{"formula": "O9Pb3Ti2Zr", "sg": "P4mm", "case": "biaxially strained by +1.5% in the (001) plane", "xc": "PBE", "lattice constant a [Å]": 3.981, "lattice constant c [Å]": 13.35, "density [g/cm³]": 7.479, "mean distance to the nearest neighbour [Å]": 2.048, "shortest distance from Zr to its first shell of neighbours [Å]": 1.944, "longest distance from Zr to its first shell of neighbours [Å]": 2.076}
{"formula": "As2B5NP2", "sg": "R3m", "xc": "PET-MAD-S 1.6 (machine-learned potential)", "volume [Å³ per atom]": 11.4}
{"formula": "1T-Se2Ti", "sg": "P-3m1", "case": "under 6 GPa", "xc": "rev-vdW-DF2", "calculated band gap [eV]": 0.00, "observed": "Se2Ti (1T, normal state (1x1x1), P-3m1) at ambient pressure: band gap = 0.07 eV (300 K, earlier equilibrium experiments)"}
{"formula": "IrMoSe4", "case": "nanosheet", "xc": "LDA", "work function [eV]": 4.65}
{"formula": "GeIrPtSi", "sg": "Pmn2_1", "xc": "r2SCAN", "volume [Å³ per atom]": 15.3}
{"formula": "Ge3SSeTe", "sg": "P3m1", "xc": "PET-OMat-S (machine-learned potential)", "shear modulus (Hill average) [GPa]": 19.16, "Young's modulus (Hill average) [GPa]": 48.43, "elastic constant C11 [GPa]": 78.53, "elastic constant C12 [GPa]": 25.05, "elastic constant C13 [GPa]": 25.09, "elastic constant C33 [GPa]": 32.09}
{"formula": "cubic perovskite GeI3K", "xc": "r2SCAN", "density [g/cm³]": 4.043, "mean distance to the nearest neighbour [Å]": 3.178, "lattice constant a [Å]": 5.870, "mean distance from the K site to its 12 nearest neighbours [Å]": 4.151}
{"formula": "Al2HfO6Sr", "sg": "P4/mmm", "case": "under 6 GPa", "xc": "PBE", "mean electron mass [electron masses]": 0.58}
{"formula": "CaCl2Cs2H2", "sg": "P4/mmm", "xc": "HSE06@PBE", "calculated band gap [eV]": 4.95}
{"formula": "Co2P", "sg": "Fm-3m", "xc": "PBE", "bulk modulus [GPa]": 222}
{"formula": "CoMo2", "sg": "Fm-3m", "case": "under 1.5 GPa", "xc": "AM05", "volume [Å³ per atom]": 15.0}
{"formula": "N5Ta2W3", "sg": "P-6m2", "case": "biaxially strained by +0.8% in the (0001) plane", "xc": "PBE", "density of states within about 0.2 eV of the Fermi level [states/eV per atom]": 0.365, "energy relative to the unstrained cell [meV/atom]": 2.752, "mean in-plane stress, positive in tension [GPa]": 5.351}
{"formula": "CoFeNi2", "sg": "Cmmm", "xc": "PET-OMat-S (machine-learned potential)", "shear modulus (Hill average) [GPa]": 85.81, "Young's modulus (Hill average) [GPa]": 221.8, "Poisson's ratio (Hill average)": 0.292, "longitudinal speed of sound in a polycrystal [km/s]": 5.781, "transverse speed of sound in a polycrystal [km/s]": 3.133, "elastic Debye temperature [K]": 467.6}
{"formula": "rutile F2Mn", "sg": "P4_2/mnm", "xc": "MACE-MPA-0 (machine-learned potential)", "lowest optical phonon at the zone centre (negative if imaginary) [cm⁻¹]": 65.84}
{"formula": "Ga3In2Sb5", "sg": "I-4m2", "xc": "PET-OMat-S+D3(BJ) (machine-learned potential)", "elastic constant C44 [GPa]": 31.29}
{"formula": "matlockite-type BaFBr", "sg": "P4/nmm", "xc": "PBE", "volume [Å³ per atom]": 26.1, "observed": "volume = 25.20 Å³/atom (diffraction)"}
{"formula": "In2AlAsSb2", "sg": "Imm2", "case": "-4.5% biaxial strain in the (001) plane", "xc": "SevenNet-0 (machine-learned potential)", "energy relative to the unstrained cell [meV/atom]": 21.84, "mean in-plane stress, positive in tension [GPa]": -2.498}
{"formula": "GeSi", "sg": "P3m1", "xc": "Tersoff (force field)", "volume [Å³ per atom]": 21.3}
{"formula": "AsB4NP2", "sg": "Amm2", "case": "under 8 GPa", "xc": "GFN1-xTB (tight binding)", "volume [Å³ per atom]": 10.4}
{"formula": "Fe5Gd", "sg": "P6/mmm", "xc": "WC", "density of states within about 0.2 eV of the Fermi level [states/eV per atom]": 0.939, "spin polarisation near the Fermi level [%]": -0.63}
{"formula": "Mo7Ti", "sg": "P2/m", "xc": "r2SCAN", "volume [Å³ per atom]": 15.7}
{"formula": "CrPSe4", "case": "nanosheet", "xc": "MS2", "calculated band gap [eV]": 0.66}
{"formula": "Heusler Co2SnTi", "case": "under 1.5 GPa", "xc": "MACE-MPA-0 (machine-learned potential)", "volume [Å³ per atom]": 13.8, "observed": "Co2SnTi (Fm-3m) at ambient pressure: volume = 13.96 Å³/atom (diffraction)"}
{"formula": "Rb4S4Sn", "sg": "P-43m", "xc": "PBE", "mean electron mass [electron masses]": 0.42}
{"formula": "CoNi2Ru", "sg": "P-6m2", "xc": "PBEsol", "lattice constant a [Å]": 2.547, "lattice constant c [Å]": 8.067, "density [g/cm³]": 10.16, "mean distance to the nearest neighbour [Å]": 2.472}
{"formula": "GeO4Si", "sg": "P2_1", "case": "biaxially strained by +1.5% in the (001) plane", "xc": "PET-MAD-S 1.6 (machine-learned potential)", "volume [Å³ per atom]": 14.9}
{"formula": "AlLa6Sb", "sg": "P4/mmm", "xc": "r2SCAN", "volume [Å³ per atom]": 31.2}
{"formula": "Ag5Cl2PS4", "sg": "Amm2", "case": "biaxially strained by +1.6% in the (010) plane", "xc": "PBE", "lattice constant a [Å]": 7.566, "lattice constant b [Å]": 11.08, "lattice constant c [Å]": 6.454, "density [g/cm³]": 4.723, "mean distance to the nearest neighbour [Å]": 2.354, "shortest distance from Cl to its first shell of neighbours [Å]": 2.617, "observed": "Ag5Cl2PS4 (Amm2): a = 7.44, b = 11.17, c = 6.3 Å (single crystal, 296 K, single-crystal X-ray diffraction, on the paper's own axes)"}
{"formula": "zincblende CdSe", "sg": "F-43m", "xc": "PET-MAD-S 1.6 (machine-learned potential)", "bulk modulus [GPa]": 48, "observed": "CdSe (wurtzite, P63mc): bulk modulus = 53 GPa"}
{"formula": "GaInS3", "sg": "Cm", "case": "(010)-plane biaxial strain: +1.5%, cell clamped out of plane", "xc": "LDA", "mean distance to the nearest neighbour [Å]": 2.393, "shortest distance from S to its first shell of neighbours [Å]": 2.303, "longest distance from S to its first shell of neighbours [Å]": 2.684}
{"formula": "Cs2Sn2Br3I3", "sg": "Cmmm", "case": "-1.5% uniaxial strain along [100]", "xc": "SevenNet-l3i5+D3(BJ) (machine-learned potential)", "energy relative to the unstrained cell [meV/atom]": 1.246, "uniaxial stress, positive in tension [GPa]": -0.644}
{"formula": "Ho2NiAs2", "sg": "P63/mmc", "xc": "PBE", "energy of formation [eV per atom]": -1.24}